* gadolinium hafnium boride GdHfB4 (P6/mmm): r2SCAN total magnetic moment per atom 0.0 μ_B/atom
* lanthanum gold oxide La4Au2O (Cmce): r2SCAN volume 27 Å³/atom
* Pd-Ag compound Pd7Ag2 (P-31m): r2SCAN enthalpy of formation 0.0 eV/atom
* Hf-Pd-Cu-In compound HfPdCuIn (F-43m), (110) surface: r2SCAN surface energy 1.6 J/m^2
* famatinite (Cu3SbS4), neutral Cu vacancy: r2SCAN change in net magnetic moment per vacancy 0.00 Bohr magnetons
* Cu2CdSnSeS3 (Cm), F at an interstitial site: a hydrogen-like model (on r2SCAN's band mass) (remark: a hydrogen-like estimate) acceptor CTL w.r.t. VBM 0.06 eV, distance of the deepest charge transition level from the closer band edge 0.06 eV
* barium yttrium oxide Ba2Y2O5 (C2/m): r2SCAN total magnetic moment per atom 0.0 μ_B/atom
* Fe4GeAs3 (101) (Pm): r2SCAN H adsorption energy (r2SCAN) -0.262 eV
* scandium platinum germanide Sc5Pt4Ge6 (Immm): r2SCAN enthalpy of formation -1.0 eV/atom
* bismuth palladium tantalum oxide Bi3PdTa12O36 (P1): r2SCAN (remark: the magnetic order is undecided) maximum local moment m_max 1.50 Bohr magnetons, saturation magnetisation μ_0M_s 0.05 T, magnetic energy difference ΔE = E_other − E_FM (lowest-energy other order) 0.0 meV per magnetic atom
* Ta-Mo compound Ta5Mo (P4/mmm), (111) surface: r2SCAN surface energy 2.9 J/m^2
* zirconium zinc germanide ZrZn2Ge2 (Cmcm): r2SCAN enthalpy of formation -0.3 eV/atom
* AgZnInSe3 (Cm), interstitial C: the study of a defect (r2SCAN+rVV10, against HSE06's band edges) formation energy of the defect with the Fermi level at mid-gap, under growth conditions that favour it 4.24 eV, energy to form the interstitial from its elemental reservoir at a mid-gap Fermi level 4.24 eV
* LaIn8Ga16Al7O48 (C2): r2SCANh enthalpy of formation -2.3 eV/atom
* orthorhombic trichromium dicarbide (001), no spin: PBEsol surface energy 2.8 J/m^2
* Fe-Pd compound FePd3 (I4/mmm): r2SCAN enthalpy of formation -0.2 eV/atom [expt.: FePd3 (Pm-3m): formation enthalpy -63.99 kJ/mol (high-temperature direct synthesis calorimetry)]
* BaHf(BO3)2 (R-3c), ion: Li, by: interstitial, directions: 1: r2SCAN (on a learned potential's structures, which DFT didn't relax again where its forces were small, with any size correction from that potential's own relaxations) interstitial Li migration barrier along the lowest-energy path 0.47 eV
* Mg4PdGa (I422): r2SCAN total magnetic moment per atom 0.0 μ_B/atom
* TmP5 (P21/m): r2SCAN+rVV10 volume 20 Å³/atom
* Y-Cu-Ag compound YCu4Ag (F-43m), (111) surface: the study of adsorption in HSE06 (starting from r2SCAN's structures) HSE06 adsorption energy of S -2.819 eV
* Fe2Si (P-3m1), neutral Fe vacancy: r2SCAN change in net magnetic moment per vacancy 0.00 Bohr magnetons
* barium cerium oxide Ba2Ce2O5 (Pbam): r2SCAN mass density 5.98 g/cm^3, formation energy with respect to competing phases 52 meV atom⁻¹, cohesive energy 6.15 eV/atom
* PaB12 (Fm-3m): r2SCAN elongation of the Wulff shape 1, equilibrium morphology flatness 1, Wulff-averaged surface energy 3.04 J/m^2, energy of formation for a particle 5 nanometres in size -0.118 eV/atom, Wulff shape sphericity Ψ 0.98
* Ti-Zn-Ga compound Ti6ZnGa (P-6m2), (10-10) surface: r2SCAN surface energy 1.6 J/m^2